Simulation summary

Formula & Symmetry & System & experimental value & Functional & Remark & Result \\
\hline
ZrTi3N4 & Cmmm & +2% uniaxial strain along [100] & - & r²SCAN & - & volume 10.4 Å³ per atom \\
MnFePd3Ni3 & P-4m2 & -0.5% uniaxial strain along [110] & - & GGA-PBE & - & volume 13.1 Å³ per atom \\
tetragonal intermetallic RhCoAl2 & P4/mmm & [100] axis strained uniaxially by +0.75% & - & SCAN & - & average DOS within approximately ±0.2 eV of the Fermi level 0.334 states/eV per atom; average Fermi velocity 3.744 10⁵ m/s \\
LaYO3 & P3m1 & -1.5% biaxial strain in the (10-10) plane & - & LDA (VWN) & - & calculated bandgap 3.91 eV \\
A15 trichromium silicide & - & - & - & r²SCAN & - & average DOS within approximately ±0.2 eV of the Fermi level 0.650 states/eV per atom \\
triclinic sodium manganese palladium oxide (Na2Mn3PdO6) & P-1 & - & - & PBE+U & - & a 6.248 Å; b-axis lattice constant 6.256 Å; cell length c 6.513 Å \\
tetragonal tin copper oxide (SnCuO2) & P4mm & - & - & optB88-vdW & - & volume 15.7 Å³ per atom \\
tetragonal B2Te5 & I4/m & - & - & LDA & - & calculated minimum direct band gap 1.101 eV \\
rhombohedral titanium iron oxide (TiFe3O6) & R3 & (0001) plane strained biaxially by +2%, remaining dimensions unchanged & - & GGA-PBE & - & net magnetization 0.40 μB per atom \\
orthorhombic intermetallic RuFe5Pt2 & Cmmm & - & - & MACE-MPA-0 (machine-learned potential) & without LO-TO splitting & highest Γ-point phonon frequency 214 cm-1 \\
monoclinic Hf2SnGeO8 & C2/m & - & - & GGA-PBE & - & E_form -2.28 eV/atom \\
rock-salt VN & Fm-3m & - & VN (Fm-3m): bulk modulus 267.7 GPa (film, from elastic constants measured by line-focus acoustic microscopy) & GGA-PBE & - & bulk elastic modulus 315 GPa \\
tetragonal intermetallic Be12V & I4/mmm & (001)-plane biaxial strain: -0.5% & - & LDA & - & average DOS within approximately ±0.4 eV of the Fermi level 0.238 states/eV per atom; maximum local spin moment 0.000 Bohr magnetons \\
orthorhombic PbTiO2Te & Pmm2 & - & - & rev-vdW-DF2 & - & average DOS within approximately ±0.2 eV of the Fermi level 0.107 states/eV per atom \\
rhombohedral ordered Sc0.8In0.2N & R-3m & - & - & LDA & - & conduction-band effective mass 0.37 mₑ \\
rhombohedral aluminium oxide & R-3 & - & Al2O3 (R-3c): volume 8.50 Å³/atom (diffraction) & rigid-ion Morse (force field) & - & volume 8.6 Å³ per atom \\
platinum(IV) selenide & - & two-dimensional crystal, uniaxial strain of +1% in the sheet plane, transverse to the shortest primitive vector & - & r²SCAN & - & strain-induced change in total energy 0.905 meV atom⁻¹; in-plane uniaxial stress (+ tensile, − compressive) 0.754 N/m; mh* (harmonic average over directions) 2.613 mₑ \\
L11 PtCu & R-3m & - & - & LDA & doubtful & average DOS within approximately ±0.2 eV of the Fermi level 0.393 states/eV per atom \\
trigonal intermetallic NbWMo & P3m1 & - & - & PW91 & - & volume 16.5 Å³ per atom \\
monoclinic Hg3S2Te & C2 & - & - & GW (G0W0@PBE) & - & calculated bandgap 1.17 eV \\
cubic indium digermanate & - & (001)-plane biaxial strain: +2.4% & - & r²SCAN & - & conduction-band effective mass 0.20 mₑ \\
tetragonal PbTiO3 & P4mm & +1.5% uniaxial strain along [110], other dimensions held & - & GGA-PBE & - & strain-induced change in total energy 2.062 meV atom⁻¹; uniaxial stress σ (positive in tension) 3.082 GPa \\
monoclinic ordered RuGe0.5Si0.5 & P21 & - & RuGe0.5Si0.5 (alloy, P213): band gap 0.2 eV (electrical transport) & HSE & doubtful: the step to a band edge, which was taken from another method's bands, may not hold here & calculated minimum direct band gap 0.673 eV \\
tetragonal ordered InP0.5As0.5 & P-4m2 & (110)-plane biaxial strain: +0.8% & - & LDA & - & strain-induced change in total energy 0.856 meV atom⁻¹; average in-plane stress (tensile positive) 0.623 GPa \\
AuSbO2 & R-3m & - & - & PBE+D3(BJ) & - & calculated bandgap 0.00 eV \\
orthorhombic YBa2Cu3O7 & - & (001) plane strained biaxially by +1%, remaining dimensions unchanged & - & GGA-PBEsol & - & average DOS within approximately ±0.4 eV of the Fermi level 0.333 states/eV per atom; strain-induced change in total energy 2.971 meV atom⁻¹; average in-plane stress (tensile positive) 3.554 GPa \\
tetragonal Na2Al2SiSb & P4mm & - & - & PET-OMat-S (machine-learned potential) & without LO-TO splitting & highest Γ-point phonon frequency 310 cm-1 \\
orthorhombic sodium indium sulfide (NaInS2) & Pna21 & - & - & PBE+D3 & - & mh* (harmonic average over directions) 0.764 mₑ \\
wurtzite mercury(II) telluride & - & (11-20)-plane biaxial strain: +0.75% & - & PET-MAD-S 1.6+D3(BJ) (machine-learned potential) & - & lowest Γ-point phonon frequency excluding acoustic modes (imaginary reported as negative) 14.13 cm-1 \\
AgAu2Sn & R3m & - & - & GGA-PBEsol & - & volume 18.6 Å³ per atom \\
monoclinic niobium platinum selenide (NbPtSe4) & P2/m & under 6 GPa & - & GFN1-xTB (tight binding) & doubtful: it relaxed to a cell whose proportions differ from the given one's by over 8% & calculated bandgap 0.00 eV \\
tetragonal strontium bismuth tantalum oxide & I4/mmm & (001)-plane biaxial strain: -1% & unstrained SrBi2Ta2O9 (Cmc21): band gap 3.94 eV (photoconductivity) & r²SCAN & - & calculated bandgap 2.67 eV \\